Calculated properties

At the PET-OMat-S (machine-learned potential) level, KAuC2 (potassium gold carbide) (P4_2/mmc) (remark: without LO-TO splitting) shows a top optical phonon of 2012 cm⁻¹. In experiments on KAuC2 (P4/mmm), the highest zone-centre phonon is 1997 cm⁻¹ (powder, Raman).
At the MACE-MPA-0 (machine-learned potential) level, intermetallic CaMgAu2Al (I-4m2) shows an elastic constant C44 of 20.04 GPa and a Poisson's ratio (Hill average) of 0.374.
At the HISS+SOC level, La2GaGe (Fm-3m) shows a density of states within about 0.2 eV of the Fermi level of 0.517 states/eV per atom and a mean Fermi velocity of 5.666 10⁵ m/s.
According to MACE-MPA-0 (machine-learned potential), BiSbO4 (Cm) has a volume of 15.7 Å³ per atom. Experimentally, BiSbO4 (C2/c) has a volume of 12.86 Å³/atom (293 K, diffraction).
According to PET-OMAD-S (machine-learned potential), TaNb5As2P4 (Imm2) (-3% biaxial strain in the (001) plane, other dimensions held) (remark: without LO-TO splitting) has a top optical phonon of 423 cm⁻¹.
According to PBEsol+SOC, intermetallic CrAl (Cmcm) has a net moment of 0.31 μB per atom.
At the PET-MAD-S 1.6 (machine-learned potential) level, Zn5CdS4Se2 (P3m1) (under +6.75% shear between [0001] and [11-20]) shows an energy relative to the unstrained cell of 7.079 meV/atom and a shear stress of 1.558 GPa.
At the r2SCAN level, intermetallic ScNi4Ga (Cmmm) shows a resistivity at 300 K of 15.1 μΩ cm.
According to PBEsol, MgLaAgGe2 (magnesium lanthanum silver germanide) (F222) has a volume of 20.9 Å³ per atom.
At the DD-r2SCANH level, IBr (P2_1/c) (under 2 GPa) shows a calculated smallest direct gap of 1.962 eV.
At the Tersoff (force field) level, ordered Si0.5Ge0.5 (P2_1) (-3% [100] uniaxial strain) shows a volume of 19.6 Å³ per atom.
At the rigid-ion Morse (force field) level, ordered Si0.5Ge0.5O2 (Cc) (remark: doubtful) shows a volume of 18.9 Å³ per atom.